Computed values

Formula & Symmetry & System & expt. & Functional & Remark & Ionisation energy [eV] \\
\hline
GeO$_2$ & No. 12 & (001)-oriented surface, 10.5 Å thick film & - & SCAN+rVV10 & - & 8.76 \\
As$_2$O$_6$Ra & No. 162 & (11$\bar{2}$0)-oriented surface, 9.9 Å thick film & - & HISS+SOC & - & 8.65 \\
Rb3HCl2 & - & (11-20) film, about 9 Å thick ({110} on the underlying cubic axes), with Cs for the outermost Rb & - & GAM & - & 3.65 \\
SrSbS2I & P21/m & (010) surface, 13.1 Å film & - & PBEsol & - & 5.05 \\
ordered Cd$_{0.5}$Zn$_{0.5}$O & No. 33 & (100)-oriented surface, 5.9 Å thick film & - & vdW-DF-cx & - & 5.59 \\
Pb$_5$SSe$_2$Te$_2$ & No. 12 & (010)-oriented surface, 4.4 Å thick film & - & PBEsol & - & 4.70 \\
Br$_2$Cd & - & Zn replacing Cd in a sheet, 1 of 12 replaced & - & PBEsol & - & 7.16 \\
CdHg$_4$Se$_2$Te$_3$ & No. 160 & (11$\bar{2}$0)-oriented surface, 4.5 Å thick film & - & r2SCAN & - & 5.42 \\
Pt2SSe3 & Cm & sheet, 2 layers & - & HSE06+D3(BJ) & doubtful: this k-mesh is coarse for a metal & 5.83 \\
HgSSn & No. 11 & (010)-oriented surface, 6.0 Å thick film & - & rMS-RPBEl & doubtful & 4.78 \\
tetragonal NaAg$_{2}$AsO$_{4}$ & I$\bar{4}$2m & (100) facet, film 7.4 angstroms in thickness & - & HISS & - & 7.34 \\
Ge$_2$SiSn$_3$ & No. 119 & (100)-oriented surface, 8.6 Å layer with hydrogen surface passivation & - & r2SCAN & - & 4.64 \\
HfLa$_2$MgO$_6$ & - & (11$\bar{2}$0)-cut slab, ca. 11 Å thick & - & HSE06 & - & 6.72 \\
ordered MgS$_{0.5}$Te$_{0.5}$ & No. 160 & (11$\bar{2}$0)-oriented surface, 10.6 Å thick film & - & WC & - & 5.59 \\
YPSe4 & - & Sb substituting for P in a sheet, 1 in 6 & - & TASK & - & 6.43 \\
As$_2$BaMgSr & No. 36 & (110)-oriented surface, 13.1 Å thick film & - & PBEsol & - & 2.87 \\
NiS$_2$ & - & Pt replacing Ni in a sheet, 1 of 8 replaced & - & r2SCAN & - & 5.48 \\
Ge$_4$S$_2$SnTe$_3$ & No. 160 & (11$\bar{2}$0)-oriented surface, 6.1 Å thick film & - & r2SCAN & - & 5.12 \\
HgO$_2$Rb$_2$ & No. 139 & (110)-oriented surface, 11.6 Å thick film & - & r2SCAN & - & 3.96 \\
AlAsSSi & No. 156 & 2D slab, 2 ML & - & rVV10 & doubtful & 5.78 \\
ordered ZrS$_{1.5}$Se$_{0.5}$ & No. 31 & 2D slab, 4 ML & ZrS1.5Se0.5 (alloy, P-3m1): ionisation energy 6.74 eV ((001) face, photoemission threshold) & rVV10 & doubtful & 6.22 \\
O$_3$SiZn & No. 30 & (010)-oriented surface, 3.6 Å thick film & - & HISS & - & 7.85 \\
As$_2$K & No. 12 & (010)-oriented surface, 10.9 Å thick film & - & TM & - & 3.33 \\
Ca$_2$S$_6$SnZr & No. 14 & (010)-oriented surface, 3.5 Å thick film & - & PBE0@PBE & - & 6.27 \\
O$_6$TaTi$_2$ & No. 136 & (001)-oriented surface, 4.5 Å thick film & - & PBEsol & - & 3.89 \\
Nb$_2$Te$_3$ & No. 11 & (110)-oriented surface, 9.5 Å thick film & - & HSE06 & doubtful: this k-mesh is coarse for a metal & 4.06 \\
IORb$_3$ & No. 194 & (11$\bar{2}$0)-oriented surface, 11.6 Å thick film & - & PBEsol & - & 1.77 \\
As$_4$GaIn$_4$N & No. 82 & (100)-oriented surface, 18.2 Å thick film & - & HSE06 & - & 5.26 \\
BiBrSe & No. 186 & 2D slab, 1 monolayer & - & HSE06+D3 & doubtful & 7.04 \\
Mn2SbVO6 & P21/c & (010) surface, 5.4 Å film & - & r²SCAN+rVV10 & not the ground state & 6.04 \\
Ga2Al3Sb5 & I-4m2 & (100) surface, 8.7 Å film & - & PBEsol & - & 4.75 \\
Li2Ba2ZrS5 & C2/m & (010) surface, 6.0 Å film & - & rVV10 & - & 4.57 \\